formula; symmetry; system; experiment; method; calculated band gap [eV]
Co7Sn; Fm-3m; on the lattice of Pd7Sn; -; WC; 0.0
AlMn2; I4/mmm, no. 139; biaxially strained by +1% in the (110) plane; -; DFT-r2SCAN; 0.0
Ba2PH; P4/nmm; on the lattice of Ba2AsH; -; DFT-PBEsol; 0.7
Zr4Ti2NbBi; Amm2; -; -; DFT-HSE06; 0.0
Sn2C13Si; P3m1; -; -; GFN1-xTB (tight binding); 0.0
ordered AgSn0.5Ge0.5SiP3; P1, no. 1; P1 chemical order, 43% hetero-pairs; -; DFT-PBEsol; 0.0
Mo2Ta; Fd-3m, no. 227; -; -; DFT-HSE06; 0.0
CsF6Tc; R-3m, no. 166; biaxially strained by +3% in the (0001) plane; -; DFT-PBEsol; 0.0
Mn2PtIn; F-43m; on the lattice of Mn2CoIn; -; DFT-PBEsol; 0.0
BW; I41/amd, no. 141; cell parameters taken from MnB; unstrained BW (Cmcm): band gap 0 eV (a metal, no gap); HISS; 0.0
ordered Sr0.75Ca0.25O3; C2, no. 5; -; -; DFT-r2SCAN; 2.9
AgS2Sb; Pnma, no. 62; biaxially strained by -0.5% in the (010) plane; unstrained AgS2Sb (phase not stated): band gap 1.72 eV; DFT-PBEsol; 1.2